Simulation summary

With r²SCAN+D3(BJ), we obtain for a neutral S-on-W antisite in WMoS2Se2 (Cm) (36-atom cell) (remark: doubtful: the moment doesn't fit the electron count, so bands are partly filled on this k-mesh) a calculated max. energy gap near E$_{F}$ of 0.431 eV and a calculated energy of the lowest unoccupied state relative to the highest occupied state of 0.000 eV. In experiments on WMoS2Se2 (alloy, P63/mmc), the optical gap is 1.74 eV (nanostructure, UV-Vis absorbance).
Calculations on $\mathrm{Cu_{Mg}}$ in La$_{4}$MgOS$_{6}$ (P6$_{3}$mc) (1 in 4) with PBE+D3 yield a calculated max. energy gap near E$_{F}$ of 2.709 eV and a calculated energy of the lowest unoccupied state relative to the highest occupied state of 0.000 eV.
Calculations on $\mathrm{Sb_{Ge}}$ in GeSi$_{2}$O$_{6}$ (C2) (1 in 4) with DFT-PBEsol yield a calculated max. energy gap near E$_{F}$ of 2.360 eV and a calculated energy of the lowest unoccupied state relative to the highest occupied state of 0.645 eV.
With DFT-HSE06, we obtain for Sb substituting for S (site 3 of 4) in ZrSnS4 (P3m1) (2.78% Sb) a calculated max. energy gap near E$_{F}$ of 0.658 eV, a calculated energy of the lowest unoccupied state relative to the highest occupied state of 0.394 eV, a net spin magnetic moment per cell of 1 μB and a maximum spin magnetic moment on a single atom of 0.285 μB.
With PBE+D3(BJ), we obtain for La$_{3}$CuGeSe$_{7}$ (P6$_{3}$) a calculated max. energy gap near E$_{F}$ of 1.205 eV and a calculated energy of the lowest unoccupied state relative to the highest occupied state of 1.205 eV. Experiment gives La3CuGeSe7 (P63) a band gap of 2.0 eV (hexagonal, approximate value).
Calculations on N substituting for O (next to 1 Ge and 2 Si) in GeSiO4 (Cmmm) (under +1% of biaxial strain in the (001) plane ({001} on the underlying tetragonal axes), 6.25% N) with DFT-PBEsol yield a calculated max. energy gap near E$_{F}$ of 1.758 eV and a calculated energy of the lowest unoccupied state relative to the highest occupied state of 0.651 eV.
Calculations on Mg2CdO3 (C2/m) with DFT-HSE06 yield a calculated max. energy gap near E$_{F}$ of 3.531 eV and a calculated energy of the lowest unoccupied state relative to the highest occupied state of 3.531 eV.
With DFT-PBEsol, we obtain for spinel cadmium indate (Fd$\bar{3}$m) a calculated max. energy gap near E$_{F}$ of 0.799 eV and a calculated energy of the lowest unoccupied state relative to the highest occupied state of 0.799 eV.
With r²SCAN+D3(BJ), we obtain for $\mathrm{P_{Se}}$ (next to 1 Pt and 2 Sn) in SnPtS$_{2}$Se$_{2}$ (Pm) (1 in 8) a calculated max. energy gap near E$_{F}$ of 0.475 eV and a calculated energy of the lowest unoccupied state relative to the highest occupied state of 0.000 eV.
Calculations on a neutral Cu interstitial in Na2MnCl4 (Pbam) (28-atom cell) with DFT-PBE yield a calculated max. energy gap near E$_{F}$ of 1.783 eV and a calculated energy of the lowest unoccupied state relative to the highest occupied state of 0.000 eV.
Calculations on a neutral S vacancy (site 1 of 2) in In3GaSe2S2 (P3m1) (32-atom cell) with HSE06@PBE (remark: doubtful) yield a calculated max. energy gap near E$_{F}$ of 0.918 eV.
With DFT-PBE, we obtain for $\mathrm{Li_{Ge}}$ in a sheet of GeTiO$_{3}$ (1 in 6) a calculated max. energy gap near E$_{F}$ of 0.868 eV and a calculated energy of the lowest unoccupied state relative to the highest occupied state of 0.743 eV.